| formula | space group | system | lab value | functional | remark | result |
|---|---|---|---|---|---|---|
| amorphous In-Ga-Zn oxide (In:Ga:Zn = 2:1:1) | - | In atom (bonded to 5 O; 3.30 Å from the defect) at an O vacancy holding two H (charge +2; as one H on metal and a hydroxyl; the missing O was bonded to 3 In and 1 Zn; nearest metals Zn at 1.8 Å, In at 2.1 Å, In at 2.4 Å, In at 2.4 Å and Ga at 3.8 Å) | - | r2SCAN meta-GGA | not checked against measurements; a learned potential made the glass; without the cell's charged background, about 0.2 eV higher per unit of positive charge; with the core hole its sign may differ | In 1s binding energy shift in the initial-state approximation, relative to the In mean in the pristine film 0.25 eV; initial-state In 1s core-level binding energy shift relative to the same atom in the defect-free structure 0.09 eV |
| AlCl3 | C2/m | - | volume = 22.09 Å³/atom (diffraction) | rev-vdW-DF2 | - | average volume per atom 22.4 Å^3/atom |
| CH3C(CH2)O(a) → CH3CO(a) + CH2(a) on the molybdenum (110) surface | - | - | - | rev-vdW-DF2 | - | d(C–C) at the saddle point for the bond being cleaved 2.03 Å; imaginary frequency of the transition state (magnitude, rigid slab) 245 cm-1; q_Bader(ads) at the TS -1.25 e; ZPE correction to the forward barrier -0.09 eV |
| Si30C10O55H30 model of organosilicate glass (SiCOH) with a methyl-to-silicon ratio of 1:3 | - | reaction Si-CH3 + H2 → Si-H + CH4 of one molecule with one Si-CH3 bond, product configuration for scission of one 1.84 Å bond selected as typical, originally with 3 O and 1 C on the attacked Si and 3 H and 1 Si on the outgoing C, whose other bonds lay at 111°, 111° and 111° to it | - | r²SCAN+rVV10 | the glass is a bond-switching model | d(Si–H) between the attacked atom and the attacking atom from the molecule 1.47 Å |
| α-cristobalite SiO2(101) at a coverage of 4.9 NH2 nm⁻² | - | band of the rock of NH2 bonded to Si (mixed with the motion of the slab's own bonds; 3 modes per cell) at the reacting site before the step N-H* + Hf(NEtMe)4 → N-Hf(NEtMe)3* + HNEtMe, supercell cross-section 1.6 nm² | - | rev-vdW-DF2 | such values missed their lab check in r2SCAN+rVV10; one of several forms of this termination | intensity-weighted average harmonic wavenumber 908 cm-1 |
| 3C-SiC | F-43m | interstitial Ar, in the lowest form on its migration path | - | DFT (PBEsol) | not checked against measurements | lowest eigenvalue of the elastic dipole tensor in charge state 0 (positive for lattice expansion) 11.0 eV; P2 (q = 0), elastic dipole tensor eigenvalue with P1 ≤ P2 ≤ P3 (positive for expansion) 13.0 eV; largest principal value of the elastic dipole tensor in charge state 0 (positive for lattice expansion) 51.7 eV |
| aqueous cleavage of the Al-O bond of Al(OH)2(H2O)-OSi(OH)3 (a cluster model of a silicate of Al) by NH2OH (by its O) | - | 3 additional explicit water molecules, 1 M etchant, pathway in which the metal first binds the incoming group | - | PBE0-D3(BJ)/SMD//B3LYP-D4 | this method missed its lab check; includes the metal's uptake of water; the metal may hold too few waters; forms with a further bridge, which can be much lower, were left out | Gibbs energy ΔG of the post-reactive complex relative to the reactants at infinite separation (25 °C) -17.5 kJ mol⁻¹ |
| amorphous InGaZnO4 of low density (5.24 g/cm³) | - | O atom (bonded to 2 In, 1 Ga and 1 Zn; 3.85 Å from the defect) at an O vacancy (charge +2; the missing O was bonded to 1 In, 1 Ga and 1 Zn; nearest metals In at 2.5 Å, Zn at 2.7 Å, Ga at 2.8 Å, Zn at 3.0 Å and In at 3.1 Å) | - | r2SCAN meta-GGA | not checked against measurements; a learned potential made the glass; without the cell's charged background, about 0.2 eV higher per unit of positive charge; with the core hole its sign may differ | O 1s binding energy shift in the initial-state approximation, relative to the O mean in the pristine film 0.37 eV; initial-state O 1s core-level binding energy shift relative to the same atom in the defect-free structure 0.04 eV |
| Si replacing Ti at the (101) twin boundary in C54-phase TiSi2 | - | substituting on the most open Ti site, one antisite atom per 0.80 nm², with a the shortest axis and c the longest | - | r2SCAN meta-GGA | not checked against measurements | bulk-to-segregation-site energy difference for the solute, substitutional in bulk TiSi2 as reference (negative = exothermic segregation) -0.54 eV |
| Cl2 on free-standing graphene | - | adsorbed without dissociation, 0.77/nm² | - | r²SCAN+rVV10 | - | net atoms-in-molecules (Bader) charge on the adsorbate -0.05 e; Φ(with adsorbate) − Φ(without adsorbate) 0.28 eV |
| gaseous RuOBr3 | - | name: tribromooxoruthenium | - | ωB97M-V//ωB97X-D3(BJ) | not checked against measurements | IE_v 9.72 eV; adiabatic ionization potential 9.54 eV; vertical electron affinity 3.70 eV; EA_ad 4.07 eV; VDE (anion) 4.25 eV |
| gas-phase ion-pair formation e⁻ + HfMeF2 → HfMeF⁺ + F⁻ + e⁻ | - | - | - | PBE0-D3(BJ)//ωB97X-D3(BJ) | not checked against measurements | 0 K thermochemical limit for the reaction 10.38 eV |